First-principles data

Within r2SCAN, Cu₂MgO₄ in Fd3̄m is found to have a largest atomic moment of 1.04 μB, a magnetisation of 0.65 T and a lead of parallel spins over the best other order of 9 meV per magnetic atom.
CuPtO2 in Pmna was studied in r2SCAN+U, where its theoretical least direct gap equals 1.14 eV.
the ReOsAl(001) surface in I4mm was studied in r2SCAN, where its surface energy equals 2.6 J/m².
Within HSE06, DyBi₂O₄Cl in P4/mmm (remark: 4f levels left out) is found to have a theoretical band gap of 2.4 eV.
Within r2SCAN+rVV10, from the Fermi surface, SnI₃ in R3̄c is found to have a mean plasma frequency of 1.70 eV.
Within r2SCAN, La4InS3 in Pm-3m is found to have a shear modulus of 39 GPa and a Young's modulus of 99 GPa.
Na2InAlSn4 in P21 (temperature: 900, bands: hse06, carriers: electrons, doping: 19) was studied in perturbation theory (r2SCAN), where its electronic permittivity, as AMSET was given it equals 19.5.
Within r2SCAN, Cd₂TeO₅ in C2/c is found to have a magnetic moment of 0.0 μB per atom.
Experiment gives LiTe3 (P-3c1) a volume of 29.25 Å³/atom (diffraction). Within r2SCAN+rVV10, LiTe₃ in C2 (non-spin-polarized) is found to have a volume of 32 Å³ per atom.
Within r2SCAN, the (103) surface of BeAl2SiAs4 in I-42m is found to have a surface energy of 1.1 J/m².
ThMgRh2 in Fm-3m was studied in r2SCAN+rVV10, where its formation energy equals -0.7 eV per atom.
Experiment gives ZrN (NaCl type, Fm-3m) a cohesive energy of 7.48 eV per atom. Experiment gives ZrN (phase not stated) a density of 7.09 g/cm³ (cubic). ZrN in P6₃/mmc was studied in r2SCAN, where its density equals 7.12 g/cm³, its cohesive energy equals 7.05 eV/atom and its states at Fermi level equals 0.198 per eV per atom.
Zr₆SiB₁₁ in P6̄2m was studied in r2SCAN, where its shear modulus equals 198 GPa and its Young's modulus equals 462 GPa.
Within r2SCAN+U, CsRb3Ba4Fe2Nb6O24 in R3m is found to have a density of 6.07 g/cm³ and an energy above competing phases of 59 meV/atom.
Within PBEsol, Re₂IrAl₂ in I4/mmm is found to have a magnetic moment of 0.0 μB per atom.
Within HSE06 with spin-orbit coupling, GaSiSe in R-3m is found to have an excess of the least direct gap over the band gap by HSE06 with spin-orbit coupling of 0.00 eV and a narrowing of HSE06's band gap by spin-orbit coupling of 0.02 eV.